Crystal & Symmetry & System & measured & Theory & Remark & Result \\
\hline
orthorhombic ScNbSi2 & Pmc21, no. 26 & - & - & r2SCAN meta-GGA & - & DOS near E_F (about ±0.4 eV) 0.302 states/eV per atom \\
monoclinic GaBAl2N2P2 & Pm, no. 6 & - & - & PET-OMAD-S (machine-learned potential) & - & atomic volume 13.2 A^3/atom \\
wurtzite CdTe & - & Cu_i^× center, 36 atoms/cell & CdTe (P63mc): band gap 1.47 eV (film, UV-Vis absorption) & PBE+D3(BJ) & - & computed largest gap near E_F 0.766 eV; computed gap between the highest occupied and lowest unoccupied levels 0.000 eV \\
tetragonal ThSbTe & P4/nmm, No. 129 & Ba dopant on a Th site, substitution level 1/8 & - & MACE-MPA-0 (machine-learned potential) & - & substitutional energy -0.22 eV \\
monoclinic Ge4STeSe2 & Pm, no. 6 & - & - & r2SCAN+rVV10 & - & atomic volume 24.2 A^3/atom \\
tetragonal Ti2RuAl3 & I-4m2, no. 119 & - & - & WC & doubtful: it includes the strain energy of another functional's geometry & formation energy from the elements -0.48 eV per atom \\
MoO3-II & - & nanosheet, 2-layer stack & MoO3 (Pnma): ionisation energy 9.5 eV & WC & - & ionisation energy 8.44 eV \\
Heusler Ni2MnSn & - & (110) surface, 6.3 Å thin film & - & DFT (PBEsol) & - & work function φ 4.58 eV \\
monoclinic Rh2CdPbGe2 & Cm, no. 8 & - & - & DFT (PBE) & - & mean nearest-neighbour (NN) distance of lead for a coordination number of 15 3.198 Å; mean nearest-neighbour (NN) distance of germanium for a coordination number of 15 3.178 Å \\
trigonal Ba2SrTi3O9 & P-3m1, no. 164 & - & - & DFT (PBE) & - & arithmetic mean of the Voigt and Reuss shear moduli 106.3 GPa; Hill-averaged Young's modulus 262.6 GPa; highest phonon frequency at q = 0 for the cell used in the calculation 734.5 cm-1; ν (Hill average) 0.235; longitudinal sound speed in the polycrystalline material 7.370 km/s; polycrystalline shear wave velocity 4.336 km/s \\
monoclinic ZrCl4 & P2/c, no. 13 & - & formation enthalpy -982 kJ/mol, or -2.04 eV/atom (298 K) & DFT-LDA & doubtful: it includes the strain energy of another functional's geometry & formation energy from the elements -2.01 eV per atom \\
zinc-blende SiGe & - & Ge_i^× center, 54 atoms/cell & - & DFT (PBE) & - & maximum displacement of a host atom from its unrelaxed position 2.381 Å \\
triclinic PdPtGe & P1, no. 1 & - & - & r2SCAN meta-GGA & - & a-axis lattice constant 3.630 Å; lattice constant b 6.577 Å; length of lattice vector c 6.607 Å \\
BaSrZr2O6 & Imm2 & - & - & DFT (PBEsol) & doubtful & m_h* (harmonic average over directions) 2.463 m_e \\
4H-SnS2 & P63mc, no. 186 & nanosheet, 1L & SnS2 (P-3m1): ionisation energy 6.54 eV & PBE0@PBE & - & ionisation energy 7.69 eV \\
monoclinic ScGaAl6N8 & C2/m, no. 12 & C_N center (next to 4 Al and 2 Ga), 12.5% C substitution & - & DFT (PBEsol) & - & computed largest gap near E_F 2.231 eV; computed gap between the highest occupied and lowest unoccupied levels 0.000 eV \\
MoTe2 & - & As_Te center in a sheet, 4.17% As substitution & - & DFT (PBEsol) & doubtful & work function φ 5.04 eV \\
fcc Sn & - & - & Sn (I41/amd): volume 27.05 Å³/atom (diffraction) & PET-OMat-S (machine-learned potential) & - & atomic volume 28.0 A^3/atom \\
CaMnAsBi & I-4m2 & Ni substituting for Mn, under +3% of biaxial strain in the (001) plane (on the ordered crystal's own axes), 1 in 10 & - & DFT (PBEsol) & doubtful: the moment doesn't fit the electron count, so bands are partly filled on this k-mesh & total magnetic moment per cell 2.483 Bohr magnetons; largest local spin magnetic moment μ_spin 3.289 Bohr magnetons \\
monoclinic NbZrS2Te2 & P2/m, no. 10 & - & - & optB88-vdW & - & atomic volume 25.4 A^3/atom \\
rock-salt CrN & Fm-3m & - & a = 4.15 Å (cubic, 298 K) & DFT (PBEsol) & not the ground state & a-axis lattice constant 4.061 Å \\
tetragonal AuGa2 & I4/mcm, no. 140 & - & - & LAK & - & DOS near E_F (about ±0.4 eV) 0.315 states/eV per atom \\
rhombohedral NaMoO3 & R-3c, no. 167 & - & - & PET-MAD-S 1.6 (machine-learned potential) & - & atomic volume 11.4 A^3/atom \\
B20 FeSi & - & (001) surface, 11.1 Å thin film & - & DFT (PBEsol) & - & largest local spin magnetic moment μ_spin 1.551 Bohr magnetons \\